EuB3O6 (C2/c): calculated and measured properties

Volume. Calculations give 10.03 Å³/atom with r2SCAN meta-GGA. In the lab it is 9.87 Å³/atom (293 K, diffraction).